hcp Zn (P63/mmc), relaxed from Cmcm / HISS / cell volume per atom: 15 A^3/atom; vs experimental value: volume = 15.21 Å³/atom (diffraction)
monoclinic Ba2ZnO2Br2 (C2/m) / MACE-MPA-0 (machine-learned potential) / cell volume per atom: 26 A^3/atom
Mg3BeSe2Te2 (R3m) / DFT-HSE06 / cell volume per atom: 27 A^3/atom
BeZnS2 (Pmc21) / SG4 / cell volume per atom: 16 A^3/atom
Rb2AuCl (Cmcm), +1.2% uniaxial strain along [010] / DFT-r2SCAN / cell volume per atom: 37 A^3/atom
orthorhombic lanthanum gold silicide La2AuSi (Amm2) / r²SCAN+SOC / cell volume per atom: 27 A^3/atom
Ga5AlP4Sb2 (Pmm2), -0.75% biaxial strain in the (001) plane / MACE-MPA-0 (machine-learned potential) / cell volume per atom: 23 A^3/atom
cubic intermetallic MgIrAgIn (F-43m) / DFT-r2SCAN / cell volume per atom: 17 A^3/atom
tetragonal ordered InAs0.25P0.25Sb0.5 (I-4) / DFT-PBEsol / cell volume per atom: 30 A^3/atom
orthorhombic lanthanum palladium silicide La2PdSi3 (Pmm2), ε_biax = +2% in the (001) plane / DFT-HSE06 / cell volume per atom: 22 A^3/atom
monoclinic Bi7AsS12 (Pm) / r²SCAN+D3(BJ) / cell volume per atom: 25 A^3/atom
cubic intermetallic IrRhZnSn (F-43m) / DFT-HSE06 / cell volume per atom: 15 A^3/atom
cubic Kr (Pm-3n), at 1.5 GPa / optPBE-vdW / cell volume per atom: 40 A^3/atom
rhombohedral barium gold silicide BaAu3Si (R3m) / DFT-PBEsol / cell volume per atom: 23 A^3/atom
orthorhombic ordered Mg0.25Cd0.75S0.5Te0.5 (Amm2) / DFT-r2SCAN / cell volume per atom: 29 A^3/atom
monoclinic intermetallic PtCo4Pd (P2/m) / r²SCAN+rVV10 / cell volume per atom: 12 A^3/atom
monoclinic barium lanthanum fluoride BaLaF5 (C2/c) / SevenNet-l3i5 (machine-learned potential) / cell volume per atom: 17 A^3/atom
trigonal ordered Cs1.5Rb0.5NaP (P3m1) / SCAN / cell volume per atom: 37 A^3/atom
orthorhombic ordered Zn0.5Cd0.25Hg0.25S0.75Se0.25 (Amm2), ε_biax = +2.25% in the (100) plane / Stillinger-Weber (force field) / cell volume per atom: 24 A^3/atom
tetragonal scandium germanide Sc2Ge (P4/nmm) / PET-MAD-S 1.6 (machine-learned potential) / cell volume per atom: 21 A^3/atom
hexagonal yttrium cobalt telluride Y2Co2Te (P-6m2) / DFT-HSE06 (remark: doubtful) / cell volume per atom: 23 A^3/atom
Cs2HfBr5I (I4mm), +1% uniaxial strain along [110] / DFT-r2SCAN / cell volume per atom: 39 A^3/atom
monoclinic titanium tin selenide TiSn2Se6 (C2/m) / r²SCAN+rVV10 / cell volume per atom: 25 A^3/atom
rhombohedral intermetallic WAu5 (R32) / SevenNet-0 (machine-learned potential) / cell volume per atom: 18 A^3/atom